{"formula": "orthorhombic Ti3Ag3Au", "sg": "Amm2", "xc": "r²SCAN", "remark": "doubtful: it includes the strain energy of another functional's geometry", "E_form [eV atom⁻¹]": -0.13}
{"formula": "orthorhombic Sb (elemental antimony)", "sg": "Imma", "xc": "rev-vdW-DF2", "cell volume per atom [Å³/atom]": 30.9, "measured": "Sb (R-3m): volume 29.96 Å³/atom (4 K, diffraction)"}
{"formula": "orthorhombic Hf2TiO5", "sg": "Cmc21", "case": "at 2 GPa", "xc": "r²SCAN", "net spin moment [μB/atom]": 0.25}
{"formula": "rhombohedral Mg4PdAg2", "sg": "R-3m", "xc": "MS2", "electronic DOS in a window of about ±0.2 eV centered on the Fermi energy [states/eV per atom]": 0.356}
{"formula": "TiVO3", "sg": "Pm-3m", "xc": "PBEsol", "remark": "not the ground state", "cell volume per atom [Å³/atom]": 10.1}
{"formula": "RbMgNaTe2", "sg": "I-4m2", "xc": "PBEsol", "cell volume per atom [Å³/atom]": 34.0}
{"formula": "trigonal Ag2CeN2", "sg": "P-3m1", "case": "+2.4% biaxial strain in the (0001) plane, other dimensions held", "xc": "HSE06", "remark": "doubtful", "theoretical VBM–CBM gap [eV]": 0.65}
{"formula": "tetragonal Pb2RuTaO6", "sg": "P4/mmm", "case": "at 15 GPa", "xc": "TPSS", "cell volume per atom [Å³/atom]": 12.1}
{"formula": "tetragonal Pd2NiSn", "sg": "P4/mmm", "xc": "SevenNet-l3i5 (machine-learned potential)", "remark": "without LO-TO splitting", "highest-frequency Γ mode without LO–TO splitting [cm-1]": 207}
{"formula": "Pb5CdS3Te3", "sg": "P3m1", "xc": "r2SCAN+rVV10", "E_form [eV atom⁻¹]": -0.57}
{"formula": "triclinic CsSe3", "sg": "P-1", "case": "+0.8% uniaxial strain along [001]", "xc": "SCAN+rVV10", "theoretical Eg (direct) [eV]": 1.254}
{"formula": "BaFe4O7", "sg": "P63/m", "case": "+1.5% uniaxial strain along [1-100]", "xc": "rigid-ion Morse (force field)", "remark": "not the ground state", "cell volume per atom [Å³/atom]": 13.0, "measured": "unstrained BaFe4O7 (P63/m): volume 13.27 Å³/atom (diffraction)"}
{"formula": "tetragonal PbSrTi2O6", "sg": "I-42m", "case": "at 4 GPa", "xc": "GW (G0W0 from PBEsol)", "theoretical Eg (direct) [eV]": 3.589}
{"formula": "monoclinic ferric niobate", "sg": "P2/c", "case": "+1% biaxial strain in the (001) plane", "xc": "PBEsol", "remark": "doubtful: the gap is so narrow that the bands may be inverted", "CBM effective mass [m_0]": 2.55}
{"formula": "orthorhombic YbI2 (ytterbium diiodide)", "sg": "Pnnm", "case": "+5.4% shear strain between [001] and [100]", "xc": "EV93", "remark": "4f levels left out", "median of the energy distribution of optical transitions [eV]": 7.274}
{"formula": "In3Te2S2", "sg": "C2/m", "case": "on the lattice of Y3Te2S2", "xc": "LDA", "electronic DOS in a window of about ±0.2 eV centered on the Fermi energy [states/eV per atom]": 0.290}
{"formula": "orthorhombic Mg3NbIr4", "sg": "Cmmm", "xc": "HISS", "theoretical VBM–CBM gap [eV]": 0.00}
{"formula": "trigonal Pb4Zn2Se5Te", "sg": "P3m1", "xc": "BEEF-vdW", "CBM effective mass [m_0]": 0.70}
{"formula": "trigonal LaAuZnAs2", "sg": "P3m1", "xc": "MS1", "remark": "doubtful: it includes the strain energy of another functional's geometry", "E_form [eV atom⁻¹]": -0.75}
{"formula": "hexagonal AgCuSe (silver copper selenide)", "sg": "P63/mmc", "xc": "LDA", "E_form [eV atom⁻¹]": 0.06}
{"formula": "orthorhombic Sr3Zn2Sn2", "sg": "Immm", "case": "+3% biaxial strain in the (001) plane", "xc": "r²SCAN", "cell volume per atom [Å³/atom]": 32.4}
{"formula": "monoclinic Al2Ti2O7", "sg": "C2/m", "xc": "SevenNet-l3i5 (machine-learned potential)", "E_form [eV atom⁻¹]": -2.92}
{"formula": "rhombohedral KNaBeGeCl6", "sg": "R3", "xc": "HSE06+BSE", "binding energy of the lowest Q = 0 exciton [eV]": 1.775, "lowest optically allowed excitonic transition energy [eV]": 3.627, "589 nm refractive index with excitonic contributions included": 1.823}
{"formula": "Rb4NaI5", "sg": "Immm", "xc": "TPSSh", "theoretical VBM–CBM gap [eV]": 4.77}
{"formula": "tetragonal Ga2Al4P3Sb3", "sg": "P-4m2", "case": "-3.6% biaxial strain in the (001) plane", "xc": "PBEsol+D3(BJ)", "theoretical VBM–CBM gap [eV]": 0.22}
{"formula": "L11 PtCu", "sg": "R-3m", "case": "-1.5% uniaxial strain along [11-20]", "xc": "HSE06", "electronic DOS in a window of about ±0.2 eV centered on the Fermi energy [states/eV per atom]": 0.270, "⟨vF⟩ [10⁵ m/s]": 11.45}
{"formula": "trigonal Hg3Be5S7Se", "sg": "P3m1", "xc": "BEEF-vdW", "CBM effective mass [m_0]": 0.24}
{"formula": "rhombohedral CdHg2Zn2Se5", "sg": "R3m", "case": "on the lattice of CdHg2Zn2S5", "xc": "HSE06", "theoretical VBM–CBM gap [eV]": 0.95}
{"formula": "CaPb4S5", "sg": "I4/m", "xc": "HSEsol", "theoretical Eg (direct) [eV]": 1.556, "median of the energy distribution of optical transitions [eV]": 3.860}
{"formula": "rhombohedral SnSi3O6", "sg": "R-3", "xc": "rev-vdW-DF2", "cell volume per atom [Å³/atom]": 13.2}
{"formula": "orthorhombic Ni5Ge", "sg": "Cmmm", "xc": "PET-OMat-S (machine-learned potential)", "E_form [eV atom⁻¹]": -0.16}
{"formula": "hexagonal BaAl2Ga2O7", "sg": "P63/m", "case": "at 3 GPa", "xc": "TASK", "theoretical VBM–CBM gap [eV]": 6.54}